spline MEAM (force field) gives bcc Ta (+1% biaxial strain in the (001) plane) a cell volume per atom of 18.5 A^3/atom. In experiments on unstrained Ta (Im-3m), the volume is 18.01 Å³/atom (diffraction).
DFT (PBEsol) gives olivine LiFePO₄ (-1% biaxial strain in the (001) plane) (remark: not the ground state) a cell parameter a of 10.13 Å, a b lattice parameter of 5.905 Å, a c of 4.712 Å, a mass density of 3.719 g/cm³, a mean NN distance of 1.691 Å and a smallest first-neighbour distance of phosphorus of 1.532 Å. Experiment gives LiFePO4 (olivine, Pnma) a = 10.324, b = 6.004, c = 4.694 Å (powder, Pnma setting, X-ray diffraction, on the paper's own axes). Experiment gives unstrained LiFePO4 (Pnma) a density of 3.7 g/cm³.
DFT-LDA gives CrS2 (P-3m1) (remark: doubtful: it includes the strain energy of another functional's geometry) a total energy with respect to the R3̄m structure of 43.64 meV per atom.
r2SCAN meta-GGA gives ScAs (P6₃/mmc) (started as NiAs type) an E_form of -1.53 eV atom⁻¹. Experiment gives ScAs (Fm-3m) a formation enthalpy of -268 kJ/mol (298 K, thermochemical tables).
DFT-LDA predicts that TiGe₃Si₂N₈ (Pm) has a hole effective mass (harmonic mean over directions) of 1.161 mₑ.
rev-vdW-DF2 predicts that TaWO4 (P-6m2) has a cell volume per atom of 12.0 A^3/atom.
rVV10 gives Pd₃Bi₂Se₂ (C2/m) a DOS within ~0.4 eV of EF of 0.343 states/eV per atom.
MACE-MPA-0 (machine-learned potential) gives PtNiSi2 (Pmn21) (+0.75% uniaxial strain along [010]) a strain energy Es of 0.365 meV per atom and a uniaxial stress (+ tensile, − compressive) of 1.111 GPa.
DFT (PBE) gives olivine LiMnPO₄ (-1.2% biaxial strain in the (001) plane) a cell parameter a of 10.41 Å, a b lattice parameter of 6.078 Å, a c of 4.811 Å, a mass density of 3.423 g/cm³, a mean NN distance of 1.715 Å and a smallest first-neighbour distance of phosphorus of 1.537 Å. When LiMnPO4 (olivine, Pnma) is measured, a = 10.456 Å (powder XRD, on the paper's own axes). When unstrained LiMnPO4 (lithiophilite, Pnma) is measured, the density is 3.34 g/cm³ (specific gravity).
PET-OMat-S (machine-learned potential) predicts that CrVP2 (P-3m1) has an E_form of -0.68 eV atom⁻¹.
DFT (PBE) gives LaYLu₂O₆ (R32) a cell volume per atom of 14.4 A^3/atom.
DFT (PBEsol) predicts that Li₂MnCl₄ (Fmmm) (+3% biaxial strain in the (001) plane) has a maximum spin magnetic moment on a single atom of 4.557 μ_B.